DFT results

[MACE-MPA-0 (machine-learned potential)] gallium(II) telluride in No. 186 (remark: doubtful: it includes the strain energy of another functional's geometry): formation energy = -0.39 eV/atom [lab value: GaTe (C2/m): formation enthalpy -78 kJ/mol (298 K, calorimetry)]
[MACE-MPA-0 (machine-learned potential)] TaCr2 in Fd-3m: formation energy = -0.13 eV/atom [lab value: formation enthalpy -27 kJ/mol (cubic, 298 K)]
[r²SCAN] Sn₂CO₆ in No. 21: formation energy = -1.15 eV/atom
[MACE-MPA-0+D3(BJ) (machine-learned potential)] YScInN₃ in No. 44: formation energy = -1.25 eV/atom
[PET-OMat-S (machine-learned potential)] Al₈NAs₄Sb₃ in No. 156: formation energy = -0.24 eV/atom
[PBEsol] Pb₃Tl₂O₅F₂ in No. 139: formation energy = -1.06 eV/atom
[AM05] Li₃Zn₂SbO₆ in No. 12: formation energy = -1.71 eV/atom
[r2SCAN+D3(BJ)] LiSc in No. 99: formation energy = 0.12 eV/atom
[LDA] GeSi2 in I-4m2: formation energy = 0.02 eV/atom
[RPBE] BaAl₂SnO₆ in No. 123 (remark: doubtful: it includes the strain energy of another functional's geometry): formation energy = -1.92 eV/atom
[r²SCAN] HfCoNiSi₂ in No. 66 (remark: doubtful: it includes the strain energy of another functional's geometry): formation energy = -0.72 eV/atom
[PBE] La2YAl3O9 in P-3m1: formation energy = -3.27 eV/atom
[PET-OMat-S (machine-learned potential)] In3GaP3Sb in Pmm2: formation energy = -0.19 eV/atom
[PBE] Zr₂OsCo₃ in No. 166: formation energy = -0.36 eV/atom
[PET-MAD-S 1.6+D3(BJ) (machine-learned potential)] YAuS₃ in No. 15: formation energy = -1.20 eV/atom
[MACE-MPA-0 (machine-learned potential)] MgSnO₂ in No. 129 (remark: doubtful: it includes the strain energy of another functional's geometry): formation energy = -1.94 eV/atom
[LDA] Na₅YSe₂S₂ in No. 4 (remark: doubtful: it includes the strain energy of another functional's geometry): formation energy = -1.32 eV/atom
[LDA] Sn₃WO₈ in No. 3 (remark: doubtful: it includes the strain energy of another functional's geometry): formation energy = -2.04 eV/atom
[r²SCAN] CoRhNiAl₃ in No. 99 (remark: doubtful: it includes the strain energy of another functional's geometry): formation energy = -0.80 eV/atom
[LDA] Mg₄GeBr₄ in No. 215: formation energy = -0.92 eV/atom
[PBE] Hf₄NiBi₂ in No. 140: formation energy = -0.27 eV/atom
[LDA] cubic HfO2 in Fm-3m (remark: doubtful: it includes the strain energy of another functional's geometry): formation energy = -3.85 eV/atom [lab value: HfO2 (phase not stated): formation enthalpy -273.6 kcal/mol (298.15 K, combustion calorimetry)]
[PBE] Pt4B3 in C2/c (remark: doubtful: it includes the strain energy of another functional's geometry): formation energy = -0.03 eV/atom
[PBEsol] HfTiO4 in I-4m2 (remark: doubtful: it includes the strain energy of another functional's geometry): formation energy = -3.28 eV/atom [lab value: HfTiO4 (orthorhombic alpha-PbO2 type, disordered, Pbcn): formation enthalpy -2034 kJ/mol (powder, 298 K, oxide-melt solution calorimetry with tabulated oxide enthalpies)]
[PBEsol] Mo4IrPt2Ag in Pmm2 (remark: doubtful: it includes the strain energy of another functional's geometry): formation energy = -0.12 eV/atom
[PBEsol] Ga6SbPS4 in C2/m: formation energy = -0.40 eV/atom
[SevenNet-l3i5 (machine-learned potential)] TiCrN₂ in No. 123: formation energy = -1.09 eV/atom
[PBE] Ir₂CoAl₃ in No. 12 (remark: doubtful: it includes the strain energy of another functional's geometry): formation energy = -0.85 eV/atom
[PBEsol] Na₃AgH₄O₄ in No. 8: formation energy = -1.11 eV/atom
[PBE] MgCrSi in No. 5 (remark: doubtful: it includes the strain energy of another functional's geometry): formation energy = 0.20 eV/atom
[PBE+D3(BJ)] VSe2 in P-3m1: formation energy = -0.69 eV/atom
[LAK] LaRu₃As₂ in No. 191 (remark: doubtful: it includes the strain energy of another functional's geometry): formation energy = -0.57 eV/atom